Simulation summary

Au2B (Pnnm) by DFT (PBEsol) => V/N 15.1 Å³/atom
Y4AsBiSb2 (Cmmm), -3.6% biaxial strain in the (001) plane by MACE-MPA-0 (machine-learned potential) => V/N 27.8 Å³/atom
TiNbVW (F-43m), at 1.5 GPa by r2SCAN meta-GGA => V/N 15.8 Å³/atom
PbGe (P63mc) by DFT (PBEsol) => V/N 31.5 Å³/atom
Ca2ZnO3 (Cc) by DFT (PBEsol) => V/N 15.1 Å³/atom
Cd2OS (Pnma) by PBE0-1/3 => V/N 19.0 Å³/atom
KSeO2F (P21/m), +1.6% uniaxial strain along [100] by OFR2 => V/N 17.8 Å³/atom
ordered YAl0.5In0.5O3 (P21/c) by MACE-MPA-0+D3(BJ) (machine-learned potential) => V/N 11.7 Å³/atom
paramontroseite vanadium dioxide, +1.2% biaxial strain in the (010) plane by DFT (PBEsol) => V/N 10.6 Å³/atom [experiment: unstrained VO2 (Pnma): volume = 11.21 Å³/atom (diffraction)]
Ti2IrCu5 (C222) by r2SCAN meta-GGA => V/N 13.0 Å³/atom
Pb6SeSTe4 (C2/m) by DFT (PBEsol) => V/N 31.1 Å³/atom
boron monoselenide (R-3m) by r2SCAN+rVV10 => V/N 16.3 Å³/atom